First-principles data

Q: What does HSE06 give for molybdenum palladium silicide (MoPd3Si5) in #156?
A: The calculated band gap is 0.00 eV.

Task: estimate the GW (G0W0 from r2SCAN) result for mercury chromite (HgCr2O4) in #141 ((100) plane strained biaxially by -3%, remaining dimensions unchanged).
Answer: calculated band gap 1.79 eV

Q: What does PBEsol+D3(BJ) give for La4O4S3Se in #8 (under 6 GPa pressure)?
A: The calculated band gap is 1.12 eV.

Task: estimate the HSE06 result for Ge7Si in #115 (under 3 GPa pressure).
Answer: calculated band gap 0.87 eV

Q: What does r2SCAN give for AsCa2H in #129 (with the lattice vectors of Ca2SbH)?
A: The calculated band gap is 1.18 eV.

Task: estimate the r2SCAN result for intermetallic BaAgZn2 in #166.
Answer: calculated band gap 0.00 eV

Task: estimate the HSE06 result for intermetallic Ni6AgAu in #123 (FM spin arrangement) (remark: doubtful: the cell isn't fully relaxed).
Answer: calculated band gap 0.00 eV

Task: estimate the rev-vdW-DF2 result for VHfTaS6 in R-3 (R-3 order with 0% unlike pairs).
Answer: calculated band gap 0.00 eV

In the lab, Ca2SnO4 (Pbam) shows a band gap of 5.05 eV.
Task: estimate the HSE06 result for calcium orthostannate (Ca2SnO4) in #55.
Answer: calculated band gap 4.53 eV

Q: What does GW (G0W0 from r2SCAN) give for triclinic tetrathiafulvalene (C6H4S4) (under 0.5 GPa pressure)?
A: The calculated band gap is 3.49 eV.

In experiments on BaTi2O5 (C2), the band gap is 3.4 eV (single crystal, optical absorption edge).
Q: What does PBEsol give for barium dititanate (BaTi2O5) in #62?
A: The calculated band gap is 2.79 eV.

Task: estimate the HSE06 result for intermetallic ScAgLi2 in #225.
Answer: calculated band gap 0.00 eV

Task: estimate the LDA result for potassium hexafluoroaluminate (K3AlF6) in #225 (relaxed from Immm).
Answer: calculated band gap 6.62 eV

Q: What does HSE06 give for Fe3Co3Ni2 in Fmmm (on the lattice of Fe3Co3Pd2)?
A: The calculated band gap is 0.00 eV.

Task: estimate the HSE06 result for hexagonal europium trichloride (remark: doubtful).
Answer: calculated band gap 1.14 eV

Q: What does PBEsol+DMFT give for VTaCS2 in P3m1?
A: The calculated band gap is 0.00 eV.

Task: estimate the mBEEF result for intermetallic FeCoPt in #194 (under 4.5 GPa pressure).
Answer: calculated band gap 0.00 eV

Q: What does PBEsol give for AgBi2ClS3 in #11 (under biaxial strain of -1% in the (001) plane)?
A: The calculated band gap is 0.60 eV.

Task: estimate the HSE06 result for intermetallic Mn5Ta in #189.
Answer: calculated band gap 0.00 eV

Q: What does HSE06+D3(BJ) give for vanadium tin sulfide (V2Sn3S10) in #12 (with the lattice vectors of V2Sn3Se10)?
A: The calculated band gap is 0.51 eV.

Task: estimate the B3LYP result for La2N4NbO2Ta in #6 (with the lattice vectors of Y2TaNbN4O2).
Answer: calculated band gap 3.51 eV

Task: estimate the PBEsol result for yttrium silver selenide (YAgSe2) in #12.
Answer: calculated band gap 1.44 eV

Q: What does PBEsol+SOC give for manganese copper gallium nitride (Mn2CuGaN) in #123 (remark: not the ground state)?
A: The calculated band gap is 0.00 eV.

Task: estimate the r2SCAN result for Al2As5BGa2 in #160 (-3.6% strain along [0001], no Poisson relaxation).
Answer: calculated band gap 0.41 eV